Formula, Symmetry, System, Method, Remark, Result, expt.
inverse Heusler Fe2CoSi, #216, "(110)-oriented surface, 5.9 Å slab", HSE06 hybrid DFT, -, D(E) averaged from about 0.2 eV below to about 0.2 eV above EF 0.256 states/eV per atom; spin polarization P close to the Fermi level 6.07 %; maximum atom-resolved spin moment 3.198 μB, -
InMnF3, #12, "(100)-oriented surface, 16.2 Å slab", GGA-PBEsol, not the ground state, specific surface energy 0.19 J m-2, -
Ag4CdGe2S7, Cc, "Se substituting for S (site 2 of 7), 1 in 14", r2SCAN meta-GGA, -, calculated largest Eg near the Fermi energy 1.017 eV; calculated E_gap (HOMO-LUMO) 1.017 eV, -
BaCo2P4, #139, -, WC, -, D(E) averaged from about 0.4 eV below to about 0.4 eV above EF 0.607 states/eV per atom, -
CoPtB2, C2/m, -, PBEsol+DMFT, -, calculated E_gap 0.00 eV, -
TaPd3, #59, -, r2SCAN+SOC, -, ΔHf -0.48 eV/atom, TaPd3 (I4/mmm): formation enthalpy = -144.4 kJ/mol (direct synthesis calorimetry at 1473 K)
Co4InS8, #216, "(001)-oriented surface, 4.8 Å slab", rMS-RPBEl, -, magnetic moment 0.23 μB per atom, -
Cd3Hg2Zn2S7, #8, "aluminum on the mercury site (site 1 of 2), 1-in-6 replacement", r2SCAN meta-GGA, -, substitution energy E_sub -1.85 eV, -
SrIn6Ga2, P4/mmm, "Al substituting for Ga, 1 in 8", PET-MAD-S 1.6 (machine-learned potential), -, substitution energy E_sub 0.35 eV, -
MgTi4Rh5, #123, -, optPBE-vdW, -, D(E) averaged from about 0.2 eV below to about 0.2 eV above EF 1.002 states/eV per atom, -
Y3Rh2Au3, P-62m, "(10-10) surface, 12.3 Å film", HISS, -, E_vac − EF 3.39 eV, -
hafnium germanate, #113, "(100)-oriented surface, 6.9 Å slab", HSE06 hybrid DFT, -, calculated E_gap 5.02 eV, -